Computed values

compound  symmetry  method  volume per atom [Å³ per atom]  experiment
PtGe2  Pnnm  r2SCAN  17.7  volume = 17.39 Å³/atom (diffraction)